CrCoNi2B4 (Pm), +0.75% biaxial strain in the (001) plane by DFT (PBE) -> lattice parameter along the a axis 4.060 Å, b lattice parameter 3.017 Å, c-axis length 5.321 Å, density 6.919 g cm⁻³, nearest-neighbor distance averaged over all atoms 1.967 Å, shortest Cr–neighbor distance in the first coordination shell 2.135 Å
Ti3VO8 (C2/m, #12) by DFT (PBEsol) -> lattice parameter along the a axis 9.160 Å, b lattice parameter 5.831 Å, c-axis length 4.578 Å, density 4.381 g cm⁻³, nearest-neighbor distance averaged over all atoms 1.923 Å, conventional unit cell angle β 90.28 °
CoAg2Al (P3m1), no spin by DFT (PBE) -> lattice parameter along the a axis 2.843 Å, c-axis length 8.699 Å, density 8.229 g cm⁻³, nearest-neighbor distance averaged over all atoms 2.585 Å
Mg7SeTe6 (R-3m, #166), +1.2% biaxial strain in the (0001) plane by DFT (PBE) -> lattice parameter along the a axis 4.229 Å, c-axis length 71.08 Å, density 4.591 g cm⁻³, nearest-neighbor distance averaged over all atoms 2.963 Å, shortest Se–neighbor distance in the first coordination shell 2.873 Å, longest Se–neighbour distance in the first coordination sphere 2.873 Å
ordered In0.75Ga0.25Sb (R3m, #160), +2.25% uniaxial strain along [0001] by DFT (PBE) -> lattice parameter along the a axis 4.605 Å, c-axis length 92.41 Å, density 5.290 g cm⁻³, nearest-neighbor distance averaged over all atoms 2.823 Å, shortest In–neighbor distance in the first coordination shell 2.854 Å, longest In–neighbour distance in the first coordination sphere 2.906 Å
Ru3IrO8 (Cmmm, #65), -2% biaxial strain in the (010) plane by DFT (r2SCAN) -> lattice parameter along the a axis 6.411 Å, b lattice parameter 6.220 Å, c-axis length 6.138 Å, density 8.459 g cm⁻³, nearest-neighbor distance averaged over all atoms 1.928 Å, shortest O–neighbor distance in the first coordination shell 1.898 Å
ordered GaP0.5As0.5 (P-4m2, #115) by DFT (PBEsol) -> lattice parameter along the a axis 3.926 Å, c-axis length 11.08 Å, density 4.774 g cm⁻³, nearest-neighbor distance averaged over all atoms 2.395 Å
Hf2TiRuN4 (Pmmm, #47), at 6 GPa by DFT (PBE) -> lattice parameter along the a axis 3.143 Å, b lattice parameter 4.412 Å, c-axis length 6.125 Å, density 10.99 g cm⁻³, nearest-neighbor distance averaged over all atoms 2.172 Å, shortest Hf–neighbor distance in the first coordination shell 2.172 Å
K2MnGe2O6 (C222_1, #20) by PBE+U -> lattice parameter along the a axis 6.564 Å, b lattice parameter 10.27 Å, c-axis length 11.03 Å
SnGe2Te3 (P4/mmm, #123), at 4 GPa by DFT (r2SCAN) -> lattice parameter along the a axis 4.230 Å, c-axis length 17.91 Å, density 6.703 g cm⁻³, nearest-neighbor distance averaged over all atoms 2.945 Å, shortest Sn–neighbor distance in the first coordination shell 2.991 Å, longest Sn–neighbour distance in the first coordination sphere 3.044 Å
TaNbCN (P6_3mc, #186), +1.6% biaxial strain in the (0001) plane by DFT (PBEsol) -> lattice parameter along the a axis 3.150 Å, c-axis length 10.43 Å, density 11.11 g cm⁻³, nearest-neighbor distance averaged over all atoms 2.196 Å, shortest N–neighbor distance in the first coordination shell 2.286 Å, longest N–neighbour distance in the first coordination sphere 2.342 Å
ordered MoS1.5Se0.5 (Imm2, #44), +1.5% biaxial strain in the (001) plane by PBE+D3(BJ) -> lattice parameter along the a axis 3.227 Å, b lattice parameter 24.90 Å, c-axis length 5.480 Å, density 5.535 g cm⁻³, nearest-neighbor distance averaged over all atoms 2.418 Å, shortest S–neighbor distance in the first coordination shell 2.387 Å
ordered CdI1.5Cl0.5 (R-3m, #166) by PBE+D3(BJ) -> lattice parameter along the a axis 8.291 Å, c-axis length 20.29 Å, density 5.289 g cm⁻³, nearest-neighbor distance averaged over all atoms 2.877 Å, shortest I–neighbor distance in the first coordination shell 2.967 Å, longest I–neighbour distance in the first coordination sphere 2.975 Å
CaRe2PAs (P3m1), at 4 GPa by DFT (PBE) -> lattice parameter along the a axis 3.948 Å, c-axis length 6.979 Å, density 9.136 g cm⁻³, nearest-neighbor distance averaged over all atoms 2.469 Å, average distance from the Re site to the atoms in its nearest-neighbour shell 2.528 Å
In4AsN3 (P-43m, #215), +1.5% uniaxial strain along [111] by DFT (PBE) -> lattice parameter along the a axis 5.338 Å, density 6.291 g cm⁻³, nearest-neighbor distance averaged over all atoms 2.280 Å, shortest N–neighbor distance in the first coordination shell 2.241 Å, longest N–neighbour distance in the first coordination sphere 2.257 Å, average strain perpendicular to the loading direction -0.396 %
Si3C (P3m1, #156), at 4.5 GPa by DFT (PBEsol) -> lattice parameter along the a axis 3.292 Å, c-axis length 17.74 Å, density 2.880 g cm⁻³, nearest-neighbor distance averaged over all atoms 1.997 Å, shortest Si–neighbor distance in the first coordination shell 1.884 Å, longest Si–neighbour distance in the first coordination sphere 2.320 Å
BP (P6_3/mmc, #194) by rev-vdW-DF2 -> lattice parameter along the a axis 3.210 Å, c-axis length 7.101 Å, density 2.190 g cm⁻³, nearest-neighbor distance averaged over all atoms 1.853 Å; vs expt.: BP (cubic, F-43m): density 2.97 g/cm³ (theoretical density)
ordered W0.75Mo0.25 (R-3m, #166) by DFT (r2SCAN) -> lattice parameter along the a axis 8.953 Å, c-axis length 2.750 Å, density 16.90 g cm⁻³, nearest-neighbor distance averaged over all atoms 2.742 Å, shortest Mo–neighbor distance in the first coordination shell 2.742 Å, longest Mo–neighbour distance in the first coordination sphere 2.750 Å
Li3Ni4NbO8 (C2/m, #12) by PBE+U -> lattice parameter along the a axis 10.27 Å, b lattice parameter 6.040 Å, c-axis length 6.035 Å, conventional unit cell angle β 125.8 °
NaLiTa2O6 (R32), +4.5% uniaxial strain along [1-100] by DFT (PBE) -> lattice parameter along the a axis 5.582 Å, c-axis length 13.57 Å, density 6.790 g cm⁻³, nearest-neighbor distance averaged over all atoms 2.020 Å, shortest O–neighbor distance in the first coordination shell 1.953 Å, longest O–neighbour distance in the first coordination sphere 2.372 Å
MoSiC2 (P3m1, #156), +0.8% biaxial strain in the (0001) plane by DFT (PBE) -> lattice parameter along the a axis 3.143 Å, c-axis length 5.549 Å, density 5.178 g cm⁻³, nearest-neighbor distance averaged over all atoms 1.945 Å, shortest C–neighbor distance in the first coordination shell 1.901 Å, longest C–neighbour distance in the first coordination sphere 2.116 Å
ordered AlP0.5As0.5 (R3m, #160), +3% biaxial strain in the (0001) plane by DFT (PBEsol) -> lattice parameter along the a axis 4.060 Å, c-axis length 19.02 Å, density 2.934 g cm⁻³, nearest-neighbor distance averaged over all atoms 2.414 Å, shortest Al–neighbor distance in the first coordination shell 2.374 Å, longest Al–neighbour distance in the first coordination sphere 2.478 Å
K3FeAs2O8 (C2/c) by PBE+U -> lattice parameter along the a axis 9.725 Å, b lattice parameter 5.520 Å, c-axis length 15.86 Å, conventional unit cell angle β 90.50 °
Dy3Ni6Al2 (Im-3m, #229) by DFT (PBE) -> lattice parameter along the a axis 8.894 Å; vs expt.: a = 8.918 Å (diffraction)